Calculated properties

β-tridymite SiO2 (P63/mmc) by DFT-PBE -> V/N 17.3 Å^3/atom; vs measured: volume 15.23 Å³/atom (diffraction)
HfTi2Ni3Sn3 (Imm2), +1.6% uniaxial strain along [001] by DFT-PBE -> directionally averaged hole effective mass (harmonic mean) 0.807 m_0, energy relative to the unstrained structure 2.515 meV per atom, uniaxial stress σ (positive in tension) 2.846 GPa
Ag2SnBr6 (Fm-3m) by PW91 -> directionally averaged hole effective mass (harmonic mean) 0.998 m_0
GeSi2N4 (Pm) by GFN1-xTB (tight binding) -> calculated min. direct gap 3.965 eV
Pb2SeTe, 2D form by rev-vdW-DF2 -> valence band maximum below the vacuum level 4.60 eV
Ga2NP (P3m1), at 5 GPa by DFT-PBEsol -> ΔV/V -4.042 %
Li2TaAsO6 (R-3) by DFT-PBE (remark: without LO-TO splitting) -> top zone-centre optical mode 834 cm^-1
Ga5ScN6 (R3) by DFT-PBEsol (remark: without LO-TO splitting) -> top zone-centre optical mode 674 cm^-1
SrDyMn2O5 (P4/nmm) by PBE+U (remark: 4f levels left out) -> calculated lowest unoccupied minus highest occupied band energy on the Brillouin-zone sampling grid (can exceed the band gap, 0 if smaller than 0.1 eV) 0.00 eV
InGa3P4 (R3m) by DFT-PBEsol (remark: doubtful) -> average high-frequency dielectric constant 11.01, polarization-averaged long-wavelength refractive index 3.318
Cd5SSe4 (R3m) by Stillinger-Weber (force field) -> V/N 27.1 Å^3/atom
Hf3Se2S4 (P-1) by PBE+D3(BJ) -> V/N 22.5 Å^3/atom
W (Im-3m) by DFT (LDA) -> average DOS within approximately ±0.2 eV of the Fermi level 0.473 states/eV per atom, avg. Fermi velocity v_F 8.419 10⁵ m/s, Voigt–Reuss–Hill shear modulus 161.7 GPa, VRH-averaged elastic modulus E 418.7 GPa, elastic stiffness coefficient c11 572.5 GPa, elastic stiffness coefficient c12 224.5 GPa; vs measured: shear modulus 150 GPa (soft), Young's modulus 410 GPa (wire), C11 522.4 GPa (single crystal, 300 K), C12 198 GPa (cubic, single crystal, 293 K)
TiNbN2 (P4/mmm), -2.4% equibiaxial strain in (001) by WC -> calculated band gap E_g 0.00 eV
LaAlO3 (Imma) by SevenNet-0 (machine-learned potential) -> V/N 11.1 Å^3/atom; vs measured: LaAlO3 (Pm-3m): volume 11.08 Å³/atom (diffraction)
fcc Au, at 7.5 GPa by DFT-PBEsol -> average DOS within approximately ±0.2 eV of the Fermi level 0.277 states/eV per atom, avg. Fermi velocity v_F 13.53 10⁵ m/s, melting point 1524 K; vs measured: Au (ccp, Fm-3m) at ambient pressure: melting point 1063 °C, or 1336 K